At the PBEsol level, In3PAs2 (Cmc2_1, No. 36) shows a Debye temperature ΘD from the average sound velocity of 249.5 K.

According to r2SCAN, ordered Sn0.25Ge0.375Si0.375 (Pm, No. 6) (+2.4% equibiaxial strain in (001)) has a strain energy per atom of 12.97 meV atom⁻¹ and a mean biaxial stress (tension positive) of 3.359 GPa.

According to r2SCAN, GaAlAsBi (I212121) (+1% biaxial strain in the (001) plane) has a length of lattice vector a of 6.077 Å, a b-axis lattice constant of 6.083 Å, a cell length c of 11.82 Å, a volumetric mass density of 5.788 g/cm³, a mean NN distance of 2.551 Å and a d_min(Al–first shell) of 2.485 Å.

According to r2SCAN, Ge5C3 (R3m, No. 160) (external pressure of 2 GPa) has an electronic density of states near the Fermi level (within about 0.2 eV) of 0.279 states/eV per atom.

At the r2SCAN level, Na3H6TaO7 (R3, No. 146) (+2.4% equibiaxial strain in (0001)) shows a computed min. direct gap of 5.076 eV.

According to MS2, HfZrTiN3 (P3m1, No. 156) has a computed VBM–CBM gap of 0.00 eV.

According to r2SCAN+D3(BJ), AlPTe4 (I222, No. 23) has an electronic density of states near the Fermi level (within about 0.2 eV) of 0.124 states/eV per atom.

According to rigid-ion Morse (force field), ZrSi2O6 (C222, No. 21) (uniaxially strained by +1% along [100]) has a strain energy per atom of 0.507 meV atom⁻¹ and a uniaxial stress (tension positive) of 0.925 GPa.

According to PBE, ordered Ge0.75Sn0.25 (P6_3mc, No. 186) has a volumetric mass density of 5.195 g/cm³, a mean NN distance of 2.556 Å, a length of lattice vector a of 4.228 Å, a cell length c of 13.90 Å and a mean distance between the tin site and the 4 closest atoms of 2.641 Å.

At the optB88-vdW level, SnGeSc2Te5 (R3m, No. 160) shows a formation enthalpy of -0.77 eV atom⁻¹.

According to PBEsol, ScBi2FeO6 (R3) (+2% biaxial strain in the (0001) plane) (remark: not the ground state) has a length of lattice vector a of 5.754 Å, a cell length c of 13.86 Å, a volumetric mass density of 7.709 g/cm³, a mean NN distance of 2.066 Å, a d_min(Fe–first shell) of 1.967 Å and a longest center-to-vertex distance in the Fe coordination polyhedron of 2.171 Å.

As measured, Sr2CaMoO6 (P21/c) at ambient pressure has a band gap of 2.7 eV (powder, diffuse reflectance). According to HSE06@PBE, Sr2CaMoO6 (Fm-3m, No. 225) (external pressure of 2 GPa) has a computed min. direct gap of 4.026 eV.

According to HSE03, ordered Sb2Al0.5Ga0.5N3 (Cm, No. 8) has a computed min. direct gap of 1.815 eV.

At the PBE level, W2MoO9 (P4/mmm) (at 2.5 GPa) shows a length of lattice vector a of 3.816 Å, a cell length c of 11.45 Å, a volumetric mass density of 6.054 g/cm³, a mean NN distance of 1.907 Å, a d_min(O–first shell) of 1.902 Å and a longest center-to-vertex distance in the O coordination polyhedron of 1.912 Å.

At the r2SCAN level, MgLa6Zn (P4/mmm) shows a computed VBM–CBM gap of 0.00 eV.

According to PBE, CaFe4Sb12 (Im-3) (on the lattice of SrFe4Sb12) (remark: doubtful) has an electronic density of states near the Fermi level (within about 0.4 eV) of 0.534 states/eV per atom and a spin polarization near the Fermi level of -61.00 %.